Calculated properties

[PET-MAD-S 1.6+D3(BJ) (machine-learned potential)] NaIH₆ (R3̄m) (remark: doubtful: it relaxed to a cell whose proportions differ from the given one's by over 8%): formation energy = 0.81 eV atom⁻¹
[HISS] CuNi₄AlP (P4/mmm): calculated bandgap energy = 0.00 eV
[SevenNet-0+D3(BJ) (machine-learned potential)] Hg5Se3Te2 (Imm2): formation energy = -0.15 eV atom⁻¹
[LAK] YCuPdIn (F4̄3m): density of states N(E) averaged over approximately EF ± 0.2 eV = 0.537 states/eV per atom, mean magnitude of the group velocity on the Fermi surface = 5.650 10⁵ m/s
[r2SCAN+D3(BJ)] AsP₃ (P3̄m1): mean atomic volume = 22.2 Å³/atom
[MACE-MPA-0 (machine-learned potential)] Zn (Fm-3m): mean atomic volume = 15.0 Å³/atom; vs measured: Zn (P63/mmc): volume = 15.21 Å³/atom (diffraction)
[LDA] Zn₅SSe₃Te (R3m) (remark: doubtful: it includes the strain energy of another functional's geometry): formation energy = -0.61 eV atom⁻¹
[r2SCAN] Y₃InN (Pm3̄m) (remark: without LO-TO splitting): maximum zone-center phonon frequency (no LO-TO splitting) = 404 1/cm
[vdW-DF-C09] SrCd₃O₄ (Pm3̄m), constrained to the SrCa₃O₄ lattice: calculated bandgap energy = 0.00 eV
[SOGGA11] Ba₄Zn₃HgAs₄ (P1), constrained to the Ca₄Zn₃HgAs₄ lattice: calculated bandgap energy = 0.52 eV
[PBEsol] ordered Mg₀.₅Zn₀.₅O (P4/mmm), under 10 GPa pressure (remark: without LO-TO splitting): maximum zone-center phonon frequency (no LO-TO splitting) = 539 1/cm
[PET-OMAD-S (machine-learned potential)] Mg₅ZnO₆ (P4̄m2), under 6 GPa pressure: directionally averaged lattice thermal conductivity κL at 300 K = 22.58 W/(m K), κ_lat ⊥ c at 300 K = 21.07 W/(m K), lattice contribution to the c-axis thermal conductivity at 300 K = 25.60 W/(m K), Tr(κL)/3 at 300 K with zero isotopic mass variance = 23.69 W/(m K)
[PBEsol] SrAgAsO4 (Cmcm): static dielectric constant = 10.4
[r2SCAN] Ta2N (P63/mmc), on the lattice of Mo2N: lowest Γ-point phonon frequency excluding acoustic modes (imaginary reported as negative) = 35.48 1/cm
[PBEsol] Sc₃Ir₂Cu (Cmmm): lowest Γ-point phonon frequency excluding acoustic modes (imaginary reported as negative) = 48.73 1/cm, EPC constant λ = 0.304, mean free path of electrons at 300 K = 9.813 nm
[r2SCAN] Cs₂MoOBr₅ (I4mm), (001) biaxial strain, ε∥ = +3%, ε⊥ = 0 (remark: without LO-TO splitting): maximum zone-center phonon frequency (no LO-TO splitting) = 982 1/cm